Calculated properties

CdCuSb in F-43m
functional: r²SCAN
electrical resistivity at 300 K: 15 micro-ohm cm

TiNbMoZn in P4mm, #99
functional: GGA-PBEsol
electrical resistivity at 300 K: 38 micro-ohm cm

TaTiN<sub>2</sub> in Cmc2<sub>1</sub>, #36
functional: GGA-PBEsol
electrical resistivity at 300 K: 27 micro-ohm cm

Sc2TiB6 in P6/mmm
functional: r²SCAN
electrical resistivity at 300 K: 11 micro-ohm cm

SrCaSi<sub>4</sub> in P-3m1, #164
functional: GGA-PBEsol
electrical resistivity at 300 K: 22 micro-ohm cm

Sc<sub>2</sub>CuAl<sub>3</sub> in Cm, #8, on the lattice of Y2CuAl3
functional: r²SCAN
electrical resistivity at 300 K: 53 micro-ohm cm

YTe in P4/nmm, #129
functional: GGA-PBEsol
electrical resistivity at 300 K: 30 micro-ohm cm

Zr6CO2 in P-31m
functional: GGA-PBEsol
remark: doubtful
electrical resistivity at 300 K: 133 micro-ohm cm

trigonal BaSi<sub>2</sub> in P-3m1, #164, -0.75% biaxial strain in the (11-20) plane
functional: r²SCAN
electrical resistivity at 300 K: 31 micro-ohm cm

Ca<sub>3</sub>InO in Pm-3m, #221
functional: GGA-PBEsol
remark: doubtful: two programs disagree under PBEsol
electrical resistivity at 300 K: 58 micro-ohm cm

NbNi2Ga in P4/mmm
functional: r²SCAN
electrical resistivity at 300 K: 13 micro-ohm cm

NbTiZnIn in P4mm, #99
functional: GGA-PBEsol
electrical resistivity at 300 K: 17 micro-ohm cm

MgYCu<sub>2</sub> in P6<sub>3</sub>/mmc, #194
functional: GGA-PBEsol
electrical resistivity at 300 K: 25 micro-ohm cm

RuB2-type OsB<sub>2</sub>, at 6 GPa
functional: r²SCAN
electrical resistivity at 300 K: 24 micro-ohm cm
measured: OsB2 (orthorhombic, Pmmn) at ambient pressure: resistivity 36 μΩ cm (ceramic, 300 K, four-probe ac resistivity)

Hf<sub>2</sub>Ti<sub>2</sub>N<sub>3</sub> in Imm2, #44
functional: r²SCAN
electrical resistivity at 300 K: 38 micro-ohm cm

LiCu6Ge in P-6m2, on the lattice of PdCu6Ge
functional: GGA-PBEsol
electrical resistivity at 300 K: 10 micro-ohm cm

ScCuNiSn in F-43m, #216
functional: GGA-PBEsol
electrical resistivity at 300 K: 26 micro-ohm cm

BaMgAg<sub>2</sub>Al in I-4m2, #119
functional: r²SCAN
electrical resistivity at 300 K: 23 micro-ohm cm

Ru<sub>5</sub>CoAl<sub>6</sub> in P4/mmm, #123
functional: r²SCAN
electrical resistivity at 300 K: 10 micro-ohm cm

Ta4GeSi in I422, on the lattice of Hf4GeSi
functional: r²SCAN
electrical resistivity at 300 K: 72 micro-ohm cm

BaMgAg2Zn in Imm2
functional: GGA-PBEsol
electrical resistivity at 300 K: 17 micro-ohm cm

NiCu<sub>2</sub>Al in I4/mmm, #139
functional: r²SCAN
electrical resistivity at 300 K: 6 micro-ohm cm

TiCu<sub>4</sub>ZnAl<sub>2</sub> in P4/mmm, #123
functional: GGA-PBEsol
electrical resistivity at 300 K: 17 micro-ohm cm

Ag<sub>3</sub>Sn in Pmm2, #25
functional: r²SCAN
remark: doubtful
electrical resistivity at 300 K: 10 micro-ohm cm
measured: Ag3Sn (Cu3Ti type (oP8), Pmmn): resistivity 12.5 μΩ cm